With r²SCAN+U+rVV10, we obtain for CoCuO₄V in No. 146 (remark: the magnetic order is undecided) a largest atomic moment of 2.47 μB, a magnetisation of 0.00 T and a lead of parallel spins over the best other order of -2 meV per magnetic atom.
Calculations on Al₁₂HfV₃ in No. 136 with DFT (r2SCAN) yield a largest atomic moment of 0.40 μB, a magnetisation of 0.05 T, a size of the spin polarisation at Fermi level of 25 % and a lead of parallel spins over the best other order of 5 meV per magnetic atom.
With DFT (r2SCAN), we obtain for CaMnN₂ in No. 14 a largest atomic moment of 1.87 μB, a magnetisation of 0.00 T and a lead of parallel spins over the best other order of -92 meV per magnetic atom.
With r²SCAN+rVV10, we obtain for AgInO(AsO4) in C2/c a largest atomic moment of 0.39 μB, a magnetisation of 0.00 T and a lead of parallel spins over the best other order of -33 meV per magnetic atom.
Measurements on Co0.75Mn0.25 (alloy, Fm-3m) find an ordered moment of 0.6 μB (for Co, average moment) and a saturation moment per atom of 0.5 μB (magnetisation). Calculations on Co₃Mn in No. 194 with DFT (PBEsol) yield a largest atomic moment of 1.95 μB, a magnetisation of 0.03 T and a size of the spin polarisation at Fermi level of 52 %.
With DFT (r2SCAN), we obtain for AgCoMoSiVZn in No. 1 (remark: the magnetic order is undecided) a largest atomic moment of 1.44 μB and a size of the spin polarisation at Fermi level of 2 %.
With DFT (r2SCAN), we obtain for CsFeMoO₅ in No. 63 a largest atomic moment of 3.42 μB, a magnetisation of 0.00 T and a lead of parallel spins over the best other order of -443 meV per magnetic atom.
With DFT (r2SCAN), we obtain for FeNb₂O₃ in No. 123 a largest atomic moment of 3.02 μB, a magnetisation of 0.00 T, a size of the spin polarisation at Fermi level of 0.00 % and a lead of parallel spins over the best other order of -114 meV per magnetic atom.
With DFT (r2SCAN), we obtain for RuScSn₂ in No. 136 (remark: the magnetic order is undecided) a largest atomic moment of 0.26 μB, a magnetisation of 0.00 T, a size of the spin polarisation at Fermi level of 0.00 % and a lead of parallel spins over the best other order of -2 meV per magnetic atom.
Calculations on O₈Ru₃Ti in No. 71 with DFT (r2SCAN) (remark: the magnetic order is undecided) yield a largest atomic moment of 1.03 μB, a magnetisation of 0.00 T and a size of the spin polarisation at Fermi level of 0.00 %.
With r²SCAN+U, we obtain for CoNiO₄Y in No. 11 a largest atomic moment of 1.65 μB, a magnetisation of 0.00 T and a lead of parallel spins over the best other order of -54 meV per magnetic atom.
With DFT (r2SCAN), we obtain for Mn₃S₄Sr in No. 13 a largest atomic moment of 3.99 μB, a magnetisation of 0.00 T and a lead of parallel spins over the best other order of -333 meV per magnetic atom.